Crystal & Space group & Case & Theory & Remark & Result & experiment \\
\hline
indium monobismuthide & P6̄m2, #187 & - & r2SCAN & - & density of states within about 0.2 eV of the Fermi level 0.516 states/eV per atom; mean Fermi velocity 9.931 10⁵ m/s & - \\
Ge₂CdBi₂ & I4/mmm, #139 & on the lattice of Sn2CdBi2 & HSE06 & - & density of states within about 0.2 eV of the Fermi level 0.515 states/eV per atom & - \\
V₅Mo₃ & P4/mmm, #123 & +2.4% uniaxial strain along [001], other dimensions held & PBEsol & - & density of states within about 0.2 eV of the Fermi level 1.068 states/eV per atom; energy relative to the unstrained cell 8.192 meV/atom; uniaxial stress, positive in tension 7.940 GPa & - \\
Pb₃Hg₂Te₅ & R3̄m, #166 & - & PBEsol & - & density of states within about 0.2 eV of the Fermi level 0.234 states/eV per atom & - \\
CaMg₂Ge₂ & I4/mmm, #139 & - & LDA+U+SOC & - & density of states within about 0.2 eV of the Fermi level 0.367 states/eV per atom & - \\
LaYFe₂CGe₂ & Cm, #8 & -0.5% uniaxial strain along [100] & PBEsol & - & density of states within about 0.2 eV of the Fermi level 0.528 states/eV per atom; energy relative to the unstrained cell 0.310 meV/atom; uniaxial stress, positive in tension -1.087 GPa & - \\
nickel monosilicide & Pmmn, #59 & +3.38% shear strain between [001] and [010] & r2SCAN & - & density of states within about 0.2 eV of the Fermi level 0.260 states/eV per atom; mean Fermi velocity 6.112 10⁵ m/s; energy relative to the unstrained cell 5.554 meV/atom; shear stress 4.643 GPa & - \\
MoRu6Co & Cmm2 & - & r2SCAN & - & density of states within about 0.2 eV of the Fermi level 0.942 states/eV per atom & - \\
UNI & P4/nmm, #129 & - & rVV10+SOC & doubtful & density of states within about 0.2 eV of the Fermi level 0.981 states/eV per atom & - \\
Ta₄Mo₃ & I4/mmm, #139 & +2% uniaxial strain along [100] & PBEsol & - & density of states within about 0.2 eV of the Fermi level 0.784 states/eV per atom; energy relative to the unstrained cell 4.496 meV/atom; uniaxial stress, positive in tension 4.936 GPa & - \\
Cu5Si & Amm2 & - & v2-sregTM & - & density of states within about 0.2 eV of the Fermi level 0.265 states/eV per atom & - \\
PdPt₅ & C2/m, #12 & on the lattice of CoPt5 & PBEsol & - & density of states within about 0.2 eV of the Fermi level 1.698 states/eV per atom & - \\
gamma′-Ni3Al & Pm-3m & +1.6% uniaxial strain along [111], other dimensions held & PBEsol & - & density of states within about 0.2 eV of the Fermi level 0.903 states/eV per atom; mean Fermi velocity 2.358 10⁵ m/s; spin polarisation near the Fermi level -39.42 %; largest spin moment on one atom 0.258 μB; energy relative to the unstrained cell 3.342 meV/atom; uniaxial stress, positive in tension 6.010 GPa & unstrained Ni3Al (cubic Cu3Au type (L1_2), Pm-3m): ordered moment = 0.075 μB (for Ni, magnetisation) \\
TaPd7 & I4/mmm & +3% biaxial strain in the (110) plane & TM & - & density of states within about 0.2 eV of the Fermi level 0.484 states/eV per atom & - \\
Gd₃Pb₇ & Cmmm, #65 & - & HSE06 & - & density of states within about 0.2 eV of the Fermi level 0.382 states/eV per atom; spin polarisation near the Fermi level -0.47 %; largest spin moment on one atom 7.185 μB & - \\
scandium disilicide & Cmcm, #63 & - & LDA (VWN) & - & density of states within about 0.2 eV of the Fermi level 0.398 states/eV per atom & - \\